Simulation summary

## Rb2PtN2 (space group Immm)
HSE results
theoretical E_gap: 1.81 eV

## Na2CdGe (space group P6_3/mmc, hexagonal)
r²SCAN results
D_calc: 4.05 g/cc
energy relative to competing phases: -52 meV per atom
cohesive energy per atom: 1.98 eV atom⁻¹
density of states at the Fermi energy: 0.06 per eV per atom

## Ba2Cr5O10 (space group C2/m)
r²SCAN results
formation energy: -2.58 eV atom⁻¹

## KGdPt6B2 (space group P6/mmm, hexagonal)
r²SCAN results
maximum atomic magnetic moment μ_max: 7.04 μB
J_s: 0.42 T
absolute value of the spin polarization at E_F: 10 %
magnetic energy difference ΔE = E_other − E_FM (lowest-energy other order): 0.0 meV per magnetic atom

## iron vanadate-IV
GGA-PBE results
D_calc: 4.67 g/cc
cohesive energy per atom: 5.61 eV atom⁻¹
measured: FeVO4 (P-1): density 3650 kg/m³

## LiAs2O3Cl (space group P6mm, hexagonal)
r²SCAN+rVV10 results
formation energy: -1.50 eV atom⁻¹

## RhIn4 (space group Im-3m, cubic)
the learned potential PET-MAD, at its own relaxed structure and not DFT's results
V_0 (MLIP-relaxed structure): 23.95 A^3/atom
MLIP formation energy (MLIP-relaxed structures): -0.229 eV atom⁻¹
energy relative to competing phases from a machine-learning potential at its own optimized geometries: 88 meV per atom

## LiCaSb (space group Pnma, orthorhombic), temperature: 300, doping: 20
r²SCAN's bands with HSE06's correction to the gap (with spin-orbit coupling) results
theoretical signed energy gap E_g including SOC (negative for overlapping bands): 1.02 eV

## Ni2(BO3)(CO3) (space group P-1, triclinic)
r²SCAN results
maximum atomic magnetic moment μ_max: 1.53 μB
J_s: 0.41 T
absolute value of the spin polarization at E_F: 100 %
magnetic energy difference ΔE = E_other − E_FM (lowest-energy other order): 5 meV per magnetic atom

## Ag3Sb (space group Pmm2)
r²SCAN results
formation energy: 0.12 eV atom⁻¹
measured: formation enthalpy -0.5199 kJ/mol (powder, EMF)

## TeSe2 (space group C2/m, monoclinic)
r²SCAN+D4 results
theoretical ΔE (lowest direct gap − fundamental gap, free-standing 1L): 0.37 eV
isolated-layer ionization energy IE (work function if metallic): 5.49 eV
vacuum level offset ΔE_vac between the two sides of an isolated layer: 0.00 eV
theoretical bandgap difference ΔE_g (isolated layer minus bulk crystal): 1.23 eV
net sheet magnetisation of a free-standing layer: 0 μB per nm²

## LiTmS2 (space group R-3m, rhombohedral)
GGA-PBE results
formation energy: -1.88 eV atom⁻¹

## VCo2Ga5 (space group P4_2/m, tetragonal)
r²SCAN results
D_calc: 7.11 g/cc
cohesive energy per atom: 3.67 eV atom⁻¹
density of states at the Fermi energy: 0.571 per eV per atom

## MnVOF5 (space group P1)
r²SCAN+U results
magnetic moment per atom: 0.62 Bohr magnetons per atom

## rhenium monosilicide (space group Pm-3m, cubic)
GGA-PBE results
D_calc: 13.34 g/cc
cohesive energy per atom: 6.35 eV atom⁻¹
density of states at the Fermi energy: 0.59 per eV per atom
measured: ReSi (P213): density 13.04 g/cm³ (X-ray)

## Co2SiO4 (space group Fd-3m)
r²SCAN+U results
D_calc: 5.15 g/cc
energy relative to competing phases: 24 meV per atom
measured: density 5.17 g/cm³ (spinel)